CaCu₅ (#191) by DFT (PBEsol) → density of states within about 0.2 eV of the Fermi level 0.429 states/eV per atom, melting point 1265 K; vs measured: melting point = 1223 K
Na₂SrGeS₄ (#121) by DFT (PBEsol) → computed smallest direct gap 2.428 eV; vs measured: Na2SrGeS4 (R3c): band gap = 3.8 eV (powder, optical absorption edge)
TiTaNb₄N₆ (#156), shear strain of +6.75% between the [0001] and [11̄00] directions by r2SCAN meta-GGA → density of states within about 0.4 eV of the Fermi level 0.258 states/eV per atom, energy relative to the unstrained cell 28.11 meV/atom, shear stress 11.24 GPa
TiCuAl₂ (#160) by BLYP → volume 16.0 Å³/atom
GeSb₂Se₂Te₂, 2D sheet by HSE06 hybrid DFT → computed smallest direct gap 1.055 eV
SnO, 2D sheet, under an in-plane biaxial strain of -1.6% by PBE+D3 → ionization energy 5.33 eV
MgZr₂P₃Cl (#123) by RPBE → density of states within about 0.2 eV of the Fermi level 0.296 states/eV per atom
corundum V₂O₃ by RPBE → largest spin moment on one atom 1.026 μB; vs measured: ordered moment = 1.2 μB (for V)
Li₃CoP₂O₈ (#11) by PBE+U → lattice constant a 4.712 Å, lattice constant b 5.895 Å, lattice constant c 10.16 Å, β of the conventional cell 90.10 °
ordered CdSnS₀.₅Se₁.₅ (#160) by PET-MAD-S 1.6 (machine-learned potential) → shear modulus (Hill average) 24.12 GPa, Young's modulus (Hill average) 63.75 GPa, elastic constant C11 90.12 GPa, elastic constant C12 45.01 GPa, elastic constant C13 44.54 GPa, elastic constant C33 87.13 GPa
ZrFe4Al8 (I4/mmm), no spin by WC (remark: doubtful: it includes the strain energy of another functional's geometry) → energy relative to the ferromagnetic start 169.5 meV per Fe atom
ZrWO₅ (#107) by RPBE (remark: doubtful) → mean electron mass 0.46 m_e
B₂NP (#156) by r2SCAN meta-GGA → computed smallest direct gap 1.121 eV
Pb2TeS (Fmmm), at 4 GPa by DFT (PBEsol) → volume 25.4 Å³/atom
Mg₂PI (#160) by GW (G0W0@PBE) → computed smallest direct gap 2.157 eV
GaBAsP (R3m) by rev-vdW-DF2 → volume 17.1 Å³/atom